Computed values

formula, symmetry, case, functional, mean atomic volume [A^3/atom], experiment
MnMoRh2, Pmma, -, DFT-r2SCAN, 14, -
KNiP3, I-4m2, -, DFT-PBEsol, 19, -
BeIn2Se4, I-42m, -, DFT-r2SCAN, 26, -
H2Na6STe, Fm-3m, -, r²SCAN+rVV10, 19, -
CaN2Si, I-42d, -, DFT-r2SCAN, 12, "CaN2Si (Pbca): volume 12.11 Å³/atom (150 K, diffraction)"
OSr, Pm-3m, -, DFT-HSE06, 15, OSr (Fm-3m): volume 17.18 Å³/atom (diffraction)
In3Se4, R-3m, -, r²SCAN+rVV10, 25, -
BaKNbO4, Pna2_1, -, DFT-r2SCAN, 19, -
Br2Mg, R-3m, -, r²SCAN+rVV10, 27, -
CoSiZr, Pnma, -, DFT-r2SCAN, 15, -
PbAs, Fm-3m, -, DFT-PBEsol, 26, -
NaSbZn, P4/nmm, -, r²SCAN+rVV10, 24, volume 24.61 Å³/atom (diffraction)
Bi2Pb4Se, R-3m, -, vdW-DF-cx, 32, -
Y4Ag3Si, P4/mmm, -, DFT-r2SCAN, 23, -
Ba3Ge4, Immm, -, DFT-r2SCAN, 31, Ba3Ge4 (Cmmm): volume 31.12 Å³/atom (diffraction)
BaMg3S4, Pm, -, DFT-r2SCAN, 27, -
LiNi2FeO4, Imma, -, r²SCAN+U, 9, -
HgMgSe2, I-42d, -, DFT-r2SCAN, 28, -
SSc, P6_3/mmc, -, r²SCAN+rVV10, 18, SSc (Fm-3m): volume 17.23 Å³/atom (diffraction)
AgMoNbO6, Cm, -, DFT-r2SCAN, 14, -
NiSbSe, P213, -, r²SCAN+rVV10, 19, volume 18.79 Å³/atom (diffraction)
ZrS, P4/nmm, -, DFT-r2SCAN, 18, volume 19.88 Å³/atom (diffraction)
Br2Cs3GeI3, Pmm2, -, r²SCAN+rVV10, 42, -
Rb4Hg3Sn3F18, C2/m, -, r²SCAN+rVV10, 17, -
CsInTe3Zn, Pmn2_1, -, DFT-r2SCAN, 38, -
AgAsOTh, P4/nmm, -, DFT-HSE06, 18, -
CrO3, Cmcm, -, r²SCAN+rVV10, 14, CrO3 (Ama2): volume 14.71 Å³/atom (diffraction)
AgNbI2Cl6, P-1, no spin, optB86b-vdW, 29, -
KH2PO4, Fdd2, -, DFT-r2SCAN, 12, volume 11.85 Å³/atom (diffraction)
B5CRb, P4/nmm, -, DFT-r2SCAN, 10, -
NaNdO2, I41/amd, -, DFT-r2SCAN, 15, -
MgP2Se6Sn, P-1, -, DFT-r2SCAN, 25, -